Simulation summary

compound	space group	functional	atomic volume [A^3/atom]	experiment
Cs4Rb2O	I4/mmm	r²SCAN	72.8	-
NaAgI₂	No. 123	r2SCAN+rVV10	29.8	-
Ti₃Be₇Si₂	No. 12	r²SCAN	10.7	-
TlI-type tin(II) sulfide	-	rev-vdW-DF2	24.2	SnS (Pnma): volume 24.19 Å³/atom (diffraction)
Rb₂PbUO₆	No. 225	HSE06	15.4	-
CaZnSn₃O₈	No. 186	r²SCAN	13.3	-
Li₂Pb₂O₃	No. 199	HSE06	16.4	-
LiCu₂O₃	No. 59	r²SCAN	9.6	-
Hf₂WTe₂	No. 139	optB88-vdW	23.7	-
MgHg5S6	C2	HSE06	25.4	-
Li₂Mn₃CoNi₃Ga₂Ge	No. 44	r²SCAN	12.1	-
γ-ZrNiH₃	-	r²SCAN	7.9	-
GdFeNi	No. 74	r²SCAN	16.2	-
Mg₅HgSi	No. 123	r²SCAN	20.7	-
LiAlSiAs2	R3m	r²SCAN	20.9	-
Nb₂V	No. 164	r2SCAN+D4	16.7	-
cubic cadmium selenide	No. 216	r²SCAN	28.9	CdSe (P63mc): volume 28.05 Å³/atom (diffraction)
2H-SnS2	P-3m1	HSE06+D3	21.8	-
CuTa₃O₈	No. 15	r²SCAN	13.6	-
strontium dicarbide	No. 64	HSE06+D3	18.4	SrC2 (I4/mmm): volume 19.09 Å³/atom (diffraction)
Sr₃LuBi₃	No. 62	r2SCAN+rVV10	37.5	-
Cr₄Al	No. 166	r²SCAN	13.2	-
Li₁₁NiV₃O₁₀F₅	No. 5	r2SCAN+U	8.4	-
Ta₃Ru₂	No. 12	r²SCAN	16.0	-